First-principles data

## antifluorite potassium sulphide
r2SCAN+rVV10 results
formation enthalpy: -1.3 eV atom⁻¹
lab value: formation enthalpy = -380.6 kJ/mol (powder, 298.15 K, National Bureau of Standards selected value from evaluated thermochemical measurements)

## Sc<sub>7</sub>As<sub>3</sub>S<sub>6</sub> (space group P-31m)
DFT-r2SCAN results
formation enthalpy: -2.0 eV atom⁻¹

## Ba3Al3As5 (space group R-3c)
r2SCAN+rVV10 results
formation enthalpy: -1.1 eV atom⁻¹

## L12 Pt<sub>3</sub>Cr
DFT-r2SCAN results
formation enthalpy: -0.3 eV atom⁻¹

## Y2BiO2 (space group I4/mmm)
DFT-r2SCAN results
formation enthalpy: -2.9 eV atom⁻¹

## IrTi<sub>3</sub>O (space group Cmcm)
DFT-r2SCAN results
formation enthalpy: -1.6 eV atom⁻¹

## Ba<sub>24</sub>LiSb<sub>6</sub>I<sub>29</sub> (space group P1)
HSEsol results
formation enthalpy: -1.8 eV atom⁻¹

## GdBi7MnGe7Te20 (space group Cm)
r2SCAN+rVV10 results
formation enthalpy: -0.3 eV atom⁻¹